Q: What does HSE06 give for the (100) facet of CdZn4S2Se3 in No. 44 (5.9 Å film)?
A: The specific surface energy is 0.41 J/m2.

Task: estimate the LDA result for the (100) surface of NaCa3Bi2H in Immm (6.9 Å film).
Answer: calculated energy band gap 0.00 eV

Q: What does HSE06 give for the (010) surface of Sn2GeSi in Pm (10.6 Å film, hydrogen-capped)?
A: The calculated smallest valence-to-conduction band gap at the same k-point is 1.571 eV.

Task: estimate the HSE06 result for γ-dinickel orthosilicate.
Answer: calculated largest energy gap near the Fermi level 4.657 eV, calculated E_LUMO − E_HOMO 4.657 eV and highest spin moment of any atom 1.741 μB
As measured, Ni2SiO4 (Pnma) has an ordered moment of 2.08 μB (for Ni, 2 K, neutron powder diffraction).

Q: What does PET-OMat-S (machine-learned potential) give for a neutral sulfur monovacancy (site 3 of 6) in HfNbPtS6 in No. 156 (36-atom cell, from the pure elements) (remark: doubtful: it includes the strain energy of another functional's geometry)?
A: The formation energy E_f is 1.91 eV.

Task: estimate the HSE06 result for a selenium-on-chlorine substitution in KAgRuCl6 in No. 149 (5.56% Se).
Answer: calculated E_LUMO − E_HOMO 0.846 eV, total spin magnetic moment of the cell 5 μB and highest spin moment of any atom 1.546 μB

Task: estimate the LDA result for the (101) facet of Co5Si in No. 123 (7.4 Å film).
Answer: N(E) within ~0.2 eV of E_F 1.129 states/eV per atom, spin polarisation in the vicinity of the Fermi level -56.31 % and highest spin moment of any atom 1.823 μB

Q: What does SevenNet-l3i5 (machine-learned potential) give for a lanthanum-on-hafnium substitution in Hf3TiS8 in No. 166 (1 in 12) (remark: doubtful: it includes the strain energy of another functional's geometry)?
A: The substitution energy is 0.79 eV.

Q: What does PBEsol give for Rb2K4SbBi in No. 187?
A: The formation energy per atom is -0.37 eV atom⁻¹.

Q: What does HSEsol give for Zr4NbZn5 in P4/mmm?
A: The N(E) within ~0.2 eV of E_F is 0.333 states/eV per atom.

Q: What does optB88-vdW give for a neutral zirconium self-interstitial in ZrTaSn2Se8 in No. 10 (36-atom cell, from the pure elements) (remark: doubtful: it includes the strain energy of another functional's geometry)?
A: The formation energy E_f is -2.69 eV.

Q: What does HSE06 give for filled skutterudite BaPt4Ge12?
A: The N(E) within ~0.4 eV of E_F is 0.427 states/eV per atom.

Q: What does MACE-MPA-0 (machine-learned potential) give for a lead-on-tantalum substitution (site 2 of 3) in Ta3Nb3W2C4 in No. 156 (1 in 12)?
A: The substitution energy is 3.30 eV.

Task: estimate the HSE06 result for the (010) surface of Sc2NiAs in Amm2 (5.5 Å film).
Answer: vacuum work function 3.96 eV

Q: What does SevenNet-l3i5 (machine-learned potential) give for SrMn2Si2 in Fmmm?
A: The volume is 17.8 Å3/atom.

Task: estimate the WC result for RbTlO in No. 12 (remark: doubtful: it includes the strain energy of another functional's geometry).
Answer: formation energy per atom -1.04 eV atom⁻¹

Task: estimate the PBEsol result for a neutral gallium monovacancy (site 3 of 3) in Y2AuZn3Ga4 in No. 115 (30-atom cell).
Answer: N(E) within ~0.4 eV of E_F 0.374 states/eV per atom

Q: What does PBEsol give for V2W2BC3 in No. 8?
A: The N(E) within ~0.4 eV of E_F is 0.500 states/eV per atom.

Task: estimate the LDA result for a neutral antimony antisite on the magnesium site in CaMgSb2 in No. 59 (32-atom cell, from the pure elements) (remark: doubtful: it includes the strain energy of another functional's geometry).
Answer: formation energy E_f 1.92 eV

Q: What does r2SCAN give for a neutral S interstitial in Mn2Cr3AlS8 in R-3m (28-atom cell, from the pure elements)?
A: The formation energy E_f is 2.03 eV.

Task: estimate the HISS result for Mo3CAs in No. 63.
Answer: N(E) within ~0.4 eV of E_F 0.523 states/eV per atom

Task: estimate the r2SCAN+SOC result for the (001) surface of MoIr2 in I41/amd (5.8 Å film).
Answer: vacuum work function 4.95 eV

Q: What does HSE06 give for the (001) facet of Zr3NbN3 in No. 63 (9.2 Å film)?
A: The vacuum work function is 2.93 eV.

Q: What does LDA give for the (001) surface of ZrTiAg in P4/nmm (9.3 Å film)?
A: The vacuum work function is 4.23 eV.